AlO (space group I4/mmm) | r2SCAN meta-GGA | density 2.804 g/cm³ | mean distance to the nearest neighbour 1.916 Å | lattice constant a 3.505 Å | lattice constant c 8.290 Å | mean distance from the Al site to its 4 nearest neighbours 1.916 Å
CaAlAsO (space group P6₃mc) | SOGGA11 | computed band gap 2.05 eV
Ti₆As (space group P3̄1m) | HSE06 hybrid DFT | lowest optical phonon at the zone centre (negative if imaginary) 58.92 cm⁻¹
Sc₂Se₃ (space group P2₁/m) | DFT (PBEsol) | transverse speed of sound in a polycrystal 2.340 km/s | elastic Debye temperature 269.3 K
Ca₃La₃As₂PS₃ (space group Cm) | HSE06 hybrid DFT | mean distance from As to its 6 nearest neighbours 2.976 Å | mean distance from P to its 6 nearest neighbours 2.937 Å
RbIO₃ (space group R3m) | HSE06 hybrid DFT | computed smallest direct gap 3.949 eV; vs measured: optical gap 4.0 eV (at an unstated temperature)
TaAgCu₄ (space group F4̄3m) | PET-OMAD-S (machine-learned potential) | volume 13.0 Å³/atom
Ti₄Mo (space group I4/m) | r2SCAN meta-GGA | lattice constant a 7.246 Å | lattice constant c 3.202 Å | density 5.678 g/cm³ | mean distance to the nearest neighbour 2.661 Å
Co₂Sn₃Pb (space group Fmm2) | HSE06 hybrid DFT | energy of formation 0.28 eV/atom
Nb₂Ru₂CN₂ (space group Imm2) | HSE03 | computed band gap 0.00 eV
AlInWO₆ (space group P312) | DFT-LDA | bulk modulus 245 GPa
Hf2ThO3I6 (space group Cm) | r2SCAN+D3(BJ) | mean electron mass 0.53 m_e